First-principles data

1. rock-salt zirconium nitride: RPBE mean atomic volume 12.4 Å3/atom [experiment: volume = 11.99 Å³/atom (diffraction)]
2. ordered In₀.₂Al₀.₈P in R3m, rhombohedral: PET-OMAD-S+D3(BJ) (machine-learned potential) mean atomic volume 20.8 Å3/atom